compound	space group	measured	method	ΔHf [eV per atom]
orthorhombic Ge5Ir3Sm2	Ibam	-	r²SCAN	-0.81
hexagonal CrRa3S5	P63/mcm	-	r²SCAN	-1.76
Gd2IrHg	Fm-3m	-	r2SCAN+rVV10	-0.62
CuAu-ordered CuInS2	-	CuInS2 (I-42d): formation enthalpy -222 kJ/mol (give or take 0.034, from 902 to 1,110 K, by Knudsen-cell mass spectrometry)	r²SCAN	-0.64
tetragonal B4Th	P4/mbm	formation enthalpy -218 kJ/mol	r²SCAN	-0.65
Ga2SiS	I-42d	-	r2SCAN+rVV10	-0.33
tetragonal FeMn6N2Zn	P4/mmm	-	r²SCAN	-0.31
Ni3Zn22	C2/m	-	r²SCAN	-0.13
cubic KNi4Sb12	Im-3	-	r²SCAN	-0.18
monoclinic Ga4O8V	C2/m	-	r2SCAN+U	-2.24
ZnTeO4	F-43m	-	r²SCAN	-0.96
tetragonal Al2GeTe	I-42d	-	r2SCAN+rVV10	-0.25
hexagonal Mn3Sb	P63/mmc	-	r²SCAN	-0.03
triclinic BiCa2MnO6	P-1	-	HSE	-2.02
hexagonal perovskite Ba3ErMn2O9	-	-	r²SCAN	-2.82
BaPtH6	R-3m	-	r²SCAN	-0.47
tetragonal K2NiO2	I4/mmm	-	r2SCAN+U	-1.29
trirutile-type NiO6Ta2	-	-	HSE	-2.65
FeCoAl	P3m1	-	r²SCAN	-0.29
triclinic Ag5Au2Pd2	P-1	-	r²SCAN	-0.10
triclinic As3Ca	P-1	-	r2SCAN+rVV10	-0.69
Heusler Co2MnSi	Fm-3m	formation enthalpy -169 kJ/mol (at 298 K, by direct synthesis calorimetry)	r²SCAN	-0.49
rhombohedral P2Se6Zr	R3	-	r²SCAN	-0.61
monoclinic FeSc2Si2	C2/m	-	r²SCAN	-0.72
BaMo2O6(SeO3)	P21	-	r²SCAN	-2.09
huntite (C4CaMg3O12)	-	formation enthalpy -4529.6 kJ/mol, or -2.3473 eV/atom (huntite, 298.15 K)	r²SCAN	-2.26
alpha-GeSe	-	formation enthalpy -50.3 kJ/mol (298.15 K, fluorine combustion calorimetry)	HSE06+D3	-0.27
tetragonal CuRh3Zn4	I4/mmm	-	r²SCAN	-0.41
rhombohedral AgAlZn2	R-3m	-	r²SCAN	0.00
RbScO2	P63/mmc	-	r²SCAN	-2.94
monoclinic In2Rh3Sn2	C2/m	-	r²SCAN	-0.37
tetragonal BrH4P	P4/nmm	formation enthalpy -127.6 kJ/mol (298 K)	r2SCAN+rVV10	-0.23